DFT results

beta-Si3N4 (P63/m) by SevenNet-l3i5+D3(BJ) (machine-learned potential) → volume per atom 10 A^3/atom; vs lab value: volume 10.39 Å³/atom (150 K, diffraction)
MgSO4 (Cmcm), -0.5% isotropic strain within the (001) plane by r²SCAN → unit-cell parameter a 5.146 Å, cell parameter along the b axis 7.836 Å, unit-cell edge length c 6.450 Å, volumetric mass density 3.074 g/cm3, mean distance to the closest neighbouring atom 1.556 Å, minimum distance from Mg to its nearest neighbors 1.999 Å; vs lab value: MgSO4 (Cmcm): a = 5.169, b = 7.868, c = 6.467 Å (4 K, diffraction, on the paper's own axes); unstrained MgSO4 (orthorhombic, Cmcm): density 2.96 g/cm³